DFT results

We ran DFT (LDA) on Mn substituting for Cr in WMo2CrN4 in P-3m1 (1 in 4) (remark: doubtful) and found that its substitution energy is 0.6 eV.
When a two-dimensional (2D) nanosheet of monoclinic HfSSe in C2/m (5L) is calculated with PBE+D3(BJ), the valence band maximum below the vacuum level is 5.7 eV.
When chalcopyrite CuInTe$_{2}$ is calculated with PBEsol+D3, the atomic volume is 29 Å³/atom. In experiments on CuInTe2 (I-42d), the volume is 29.33 Å³/atom (diffraction).
We ran DFT (PBE) on ZrNb2 in Fmmm and found that its wavenumber of the lowest-lying optical phonon at the Brillouin zone centre (negative if imaginary) is 71.10 cm⁻¹.
When a two-dimensional (2D) nanosheet of rhombohedral WSSe in R3m (2L) is calculated with HSE06@PBE (remark: doubtful), the valence band maximum below the vacuum level is 5.8 eV.
We ran DFT (r2SCAN) on a (110) slab of tetragonal Hf$_{5}$CN$_{4}$ in I4/m (film thickness 10.2 Å) and found that its density of states within about 0.2 eV of the Fermi energy is 0.308 states/eV per atom.
We ran DFT (PBE) on a neutral Zn vacancy defect in kesterite-type Cu$_{2}$ZnSnS$_{4}$ (32-atom host supercell) and found that its calculated widest gap in the density of states around E$_{F}$ is 0.322 eV and its calculated gap between the highest occupied and lowest unoccupied levels is 0.000 eV.
When tetragonal MoCo in P4/mmm is calculated with rVV10 (remark: doubtful), the density of states within about 0.2 eV of the Fermi energy is 0.625 states/eV per atom.
When Sr substituting for La in cubic LaB$_{6}$ in Pm$\bar{3}$m (1-in-4 replacement) is calculated with DFT (r2SCAN), the cell length a is 4.159 angstrom, the avg. dopant–NN distance (24 neighbors) is 3.059 angstrom and the volumetric strain based on volume per atom is 0.436 %.
When a (11$\bar{2}$0) slab of rhombohedral CdMgSSe in R3m (film thickness 6.2 Å) is calculated with HSE06@PBE, the calculated energy gap is 3.1 eV.
When the (11-20) surface of AgInTe2 in R3m (4.4 Å film) is calculated with PW91, the electron affinity (EA) is 3.9 eV.
When a (11$\bar{2}$0) slab of rhombohedral BAlNP in R3m (film thickness 6.3 Å) is calculated with DFT (PBEsol), the calculated energy gap is 1.3 eV.
We ran DFT (PBE) on In substituting for Zn (next to 4 S) in trigonal CdZnSSe in P3m1 (25% In-doped) and found that its cell length a is 4.175 angstrom, its lattice parameter c is 13.88 angstrom, its avg. dopant–NN distance (4 neighbors) is 2.657 angstrom and its volumetric strain based on volume per atom is 5.499 %.
We ran PBE+D3(BJ) on hexagonal TaW$_{2}$HfSe$_{8}$ in P$\bar{6}$m2 and found that its density of states within about 0.4 eV of the Fermi energy is 0.307 states/eV per atom.
We ran DFT (PBEsol) on N substituting for S (5-fold site) in a sheet of Sb$_{4}$S$_{3}$Te$_{3}$ (1-in-6 replacement) (remark: doubtful: it includes the strain energy of another functional's geometry) and found that its substitution energy is 3.0 eV.
We ran BLYP on a neutral O vacancy defect (2-fold site) in monoclinic HfGeSi$_{2}$O$_{8}$ in C2 (24-atom host supercell) and found that its calculated widest gap in the density of states around E$_{F}$ is 1.278 eV and its calculated gap between the highest occupied and lowest unoccupied levels is 0.843 eV.